Computed values

Al2WO6 in P-31m / DFT-LDA / calculated energy band gap: 2.38 eV
Ba2AgSb in R3m / DFT-LDA / calculated energy band gap: 0.51 eV
CsAlBiH in P3m1 / r²SCAN+D3(BJ)-ATM (remark: doubtful) / static dielectric constant: 10.9
ThSe2Cl2 in C2/m, -3% (001) biaxial strain / MACE-MPA-0+D3(BJ) (machine-learned potential) / strain energy per atom: 12.27 meV per atom / direction-averaged in-plane stress σ_ip (positive for tension): -2.353 GPa
NbVW2 in Cmmm / PBEsol+DMFT / highest long-lived on-site d-electron moment in the paramagnetic (PM) phase: 0.177 μ_B / largest instantaneous d-shell magnetic moment: 1.826 μ_B / quasiparticle mass renormalization: 1.131
Mg6PbO8 in Fm-3m / PBEsol+D3(BJ) / lowest optical phonon frequency at Γ (imaginary shown as negative): 146.7 cm^-1 / average high-frequency dielectric constant: 3.568 / n_∞ (orientational average): 1.889 / extraordinary minus ordinary refractive index: 0.000
Mg2OS in Cm / DFT (PBEsol) / lowest optical phonon frequency at Γ (imaginary shown as negative): 89.17 cm^-1
NiPdSn in I4/mmm / r2SCAN meta-GGA / lowest optical phonon frequency at Γ (imaginary shown as negative): 76.42 cm^-1
Mg5CdTe2SSe3 in Pmm2 / r2SCAN meta-GGA (remark: doubtful: the cell and its end members may not have kept one structure) / mixing enthalpy with respect to Pmm2 Mg5CdS3Se3 and Pmm2 Mg5CdTe3Se3: 16.78 meV per atom
GaCl2I in P-1 / rVV10 / cell volume per atom: 31.3 A^3/atom
Ni2Ta4S11O in Cm / DFT (PBEsol) (remark: doubtful: the cell and its end members may not have kept one structure) / mixing enthalpy with respect to P42/mnm NiTa2O6 and P42/mnm NiTa2S6: 25.75 meV per atom
SnZnSe2 in Pmmn / rVV10 / enthalpy of formation: -0.44 eV atom⁻¹
K2Sb2STe2Se in P1 / MS-B86bl / electron effective mass m*: 0.50 mₑ
θ-Al2O3 in C2/m, -0.5% uniaxial strain along [010] / r2SCAN meta-GGA / cell volume per atom: 9.3 A^3/atom [measured: unstrained Al2O3 (C2/m): volume 9.37 Å³/atom (diffraction)]
thortveitite-type Co2P2O7 / HSE06 hybrid DFT / cell volume per atom: 10.9 A^3/atom [measured: volume 11.36 Å³/atom (298 K, diffraction)]
Ga3BP4 in R3m, +1% uniaxial strain along [0001] / DFT (PBEsol) (remark: doubtful) / static dielectric constant: 12.2
KRb2YI6 in R-3 / DFT (PBEsol) / hole conductivity effective mass (directional harmonic mean): 0.840 mₑ / Voigt–Reuss–Hill shear modulus: 3.02 GPa / VRH Young's modulus: 8.22 GPa / C11: 17.42 GPa / C12: 10.22 GPa / C13: 7.11 GPa
In3Ga5Se5S3 in P3m1 / rVV10 / incompressibility: 31 GPa
Ca3AlO in Pm-3m / DFT (PBEsol) (remark: without LO-TO splitting) / ω_max(Γ): 280 cm^-1
Sr2YScPt4Zn2 in C222 / HSE06 hybrid DFT / polycrystalline P-wave velocity: 3.610 km s⁻¹ / polycrystalline shear wave velocity: 1.727 km s⁻¹ / Debye temperature from elastic wave velocities: 205.4 K
ZrTiNi4Si4 in Cmmm / HSE06 hybrid DFT / enthalpy of formation: -0.76 eV atom⁻¹
Li5NBr2 in Immm, +1.12% shear deformation between [010] and [100] / HSE06 hybrid DFT / lowest optical phonon frequency at Γ (imaginary shown as negative): 78.86 cm^-1
CaWO4 in I41/a, -1.5% uniaxial strain along [001] / DFT (PBEsol) / cell volume per atom: 12.7 A^3/atom [measured: unstrained CaWO4 (I41/a): volume 13.04 Å³/atom (298 K, diffraction)]
Pb3SrNb2O9 in P-3m1 / r²SCAN+rVV10 (remark: doubtful) / hole conductivity effective mass (directional harmonic mean): 0.639 mₑ